First-principles data

sinoite (disilicon dinitride oxide), -3% equibiaxial strain in (001)
functional: HSE06@PBE
computed direct gap E_g,dir: 7.193 eV

ordered Ge₀.₆₂₅Si₀.₃₇₅ (#156), +1.5% equibiaxial strain in (0001)
functional: DFT (PBE)
remark: doubtful: the gap is so narrow that the bands may be crossed or inverted
computed direct gap E_g,dir: 0.114 eV

WMo3S6Se2 (Cm), at 2 GPa
functional: DFT-LDA
computed direct gap E_g,dir: 1.376 eV

AsNbO₄ (#31), +2.4% [001] uniaxial strain, lateral dimensions fixed
functional: DFT-LDA
computed direct gap E_g,dir: 2.511 eV

gallium nitride (GaN) (#194), initially P63/mmc
functional: GW (G0W0@PBEsol)
computed direct gap E_g,dir: 2.096 eV
expt.: GaN (wurtzite, P63mc): band gap = 3.45 eV (298 K)

antifluorite lithium selenide (#225)
functional: HSE06@PBE
computed direct gap E_g,dir: 4.416 eV

BaPbSr2Hf4O12 (I4/mmm), -0.5% biaxial strain in the (001) plane
functional: PBE0@PBE
computed direct gap E_g,dir: 6.053 eV

Ba3B2As4 (P212121), -2% biaxial strain in the (010) plane
functional: HSE06@PBE
computed direct gap E_g,dir: 1.885 eV

4H-SiC (P63mc), -1.6% uniaxial strain along [0001]
functional: hybrid DFT (HSE06)
computed direct gap E_g,dir: 4.574 eV
expt.: unstrained SiC (cubic, F-43m): smallest direct gap = 6.0 eV (300 K)

cubic Ba2BiTaO6 (Fm-3m), +0.8% biaxial strain in the (001) plane
functional: optB88-vdW
computed direct gap E_g,dir: 2.748 eV
expt.: Ba2BiTaO6 (R-3): band gap = 3.2 eV (film, 40 nm, optical absorption)

Al₃PAs₂ (#156), shear strain of +3% between the [11-20] and [0001] directions
functional: GW (G0W0@PBE)
computed direct gap E_g,dir: 2.601 eV

SnSi₂Ge₃ (#119)
functional: DFT-LDA
remark: doubtful: the gap is so narrow that the bands may be crossed or inverted
computed direct gap E_g,dir: 0.139 eV

W₂CrMoO₁₂ (#44)
functional: DFT (PBEsol)
computed direct gap E_g,dir: 0.390 eV

alpha-LiH₂N (#82), shear strain of +2.25% between the [001] and [110] directions
functional: DFT-LDA
computed direct gap E_g,dir: 3.322 eV

Li₂PbWO₆ (#83), with the lattice vectors of Li₂TiWO₆
functional: PBE+U
computed direct gap E_g,dir: 0.681 eV

Cd₂Zn₂S₃Se (#156)
functional: DFT (r2SCAN)
computed direct gap E_g,dir: 1.241 eV

tungsten disulfide (WS₂), two-dimensional structure, +1% in-plane uniaxial strain perpendicular to the shortest lattice vector
functional: HSE06@PBE
computed direct gap E_g,dir: 2.424 eV

orthorhombic ZnSiN2 (Pna21)
functional: HSE06@PBE
computed direct gap E_g,dir: 5.202 eV

TiSnS4 (P-3m1), +0.8% biaxial strain in the (0001) plane
functional: PBEsol0
computed direct gap E_g,dir: 1.863 eV

MgO (Fm-3m), at 5 GPa
functional: DFT (PBEsol)
computed direct gap E_g,dir: 4.936 eV
expt.: MgO (cubic, Fm-3m) at ambient pressure: band gap = 7.5 eV

GaAl₃PAs₃ (#8), uniaxially strained by +1.6% along [010]
functional: PBE0@PBE
computed direct gap E_g,dir: 2.695 eV

CsSnIBr₂ perovskite (#123), uniaxially strained by +2% along [110]
functional: GW (G0W0@PBE)
computed direct gap E_g,dir: 1.031 eV
expt.: unstrained CsSnIBr2 (alloy, Pm-3m): band gap = 1.62 eV (diffuse reflectance)

ScAlN2 (P4/mmm), +3% biaxial strain in the (100) plane
functional: hybrid DFT (HSE06)
computed direct gap E_g,dir: 1.758 eV

ordered Ga₀.₂Al₀.₈P (#44), uniaxially strained by +1% along [010]
functional: PBE0@PBE
computed direct gap E_g,dir: 2.920 eV